First-principles data

## intermetallic Ni₃Al₄ (C2/m), -0.8% axial strain in the [100] direction
EAM (force field) results
mean atomic volume: 14 Å^3/atom

## Pt₁₀In₂CS (Pmmm)
PBE results
mean atomic volume: 16 Å^3/atom

## fergusonite lutetium tantalate (C2/c)
MACE-MPA-0 (machine-learned potential) results
mean atomic volume: 12 Å^3/atom
observed: LuTaO4 (P2/c): volume = 11.92 Å³/atom (diffraction)

## intermetallic EuFe₂Ga₉ (P6/mmm)
PBE+U results
mean atomic volume: 18 Å^3/atom

## Cu2MnGaSe4 (I-4), -1% uniaxial strain along [001]
PBEsol results
mean atomic volume: 21 Å^3/atom

## 4H-germanium, biaxially strained by +1% in the (0001) plane
PBEsol results
mean atomic volume: 23 Å^3/atom
observed: unstrained Ge (Fd-3m): volume = 22.63 Å³/atom (298 K, diffraction)

## K3GdP2O8 (P21/m)
PBE+U results
mean atomic volume: 15 Å^3/atom
observed: volume = 14.06 Å³/atom (293 K, diffraction)

## strontium zirconium tin oxide (Sr₂ZrSnO₆) (Pmm2)
rigid-ion Morse (force field) results
remark: doubtful
mean atomic volume: 14 Å^3/atom

## barium scandium tantalum oxide (Ba₂ScTaO₆) (Pmm2), biaxially strained by -3% in the (010) plane
PBEsol results
mean atomic volume: 13 Å^3/atom

## Al₅BN₆ (R3), +1.2% axial strain in the [0001] direction
PET-MAD-S 1.6+D3(BJ) (machine-learned potential) results
mean atomic volume: 10 Å^3/atom

## fluorite CdF2 (Fm-3m)
PBEsol+D3(BJ) results
mean atomic volume: 13 Å^3/atom
observed: volume = 13.03 Å³/atom (diffraction)

## intermetallic RuNiAl₂ (P4/mmm), biaxially strained by -3% in the (001) plane
PET-OMat-S (machine-learned potential) results
mean atomic volume: 12 Å^3/atom

## NaLiB2F8 (Amm2)
PBEsol results
mean atomic volume: 11 Å^3/atom

## pyrochlore yttrium hafnate, +1% axial strain in the [110] direction
PBE results
mean atomic volume: 13 Å^3/atom

## reidite (zirconium silicate), biaxially strained by +2% in the (100) plane
rigid-ion Morse (force field) results
mean atomic volume: 10 Å^3/atom
observed: unstrained ZrSiO4 (I41/a): volume = 9.81 Å³/atom (diffraction)

## cadmium zinc selenide (CdZnSe₂) (R3m)
PBE results
mean atomic volume: 27 Å^3/atom

## potassium palladium fluoride (KPdF₃) (Pm-3m)
PBEsol+U results
mean atomic volume: 15 Å^3/atom

## Ga₂PAs (P-4m2)
PET-OMAD-S (machine-learned potential) results
mean atomic volume: 21 Å^3/atom

## scandium barium bismuth oxide (ScBa₂BiO₆) (P4/mmm)
PBEsol results
mean atomic volume: 15 Å^3/atom

## strontium lanthanum copper oxide (SrLaCuO₄) (Cmmm), biaxially strained by -0.8% in the (001) plane
PET-OMAD-S (machine-learned potential) results
mean atomic volume: 13 Å^3/atom

## chromium tantalum sulfide (CrTaS₄) (P-6m2), pressure: 1 GPa
rev-vdW-DF2 results
mean atomic volume: 17 Å^3/atom

## Na2HgI4 (I-4)
PBE results
mean atomic volume: 47 Å^3/atom

## titanium indium oxide (TiInO₃) (R3c)
PBEsol results
mean atomic volume: 11 Å^3/atom

## tantalum platinum sulfide (TaPtS₄) (P2/m)
r²SCAN+D3(BJ) results
mean atomic volume: 20 Å^3/atom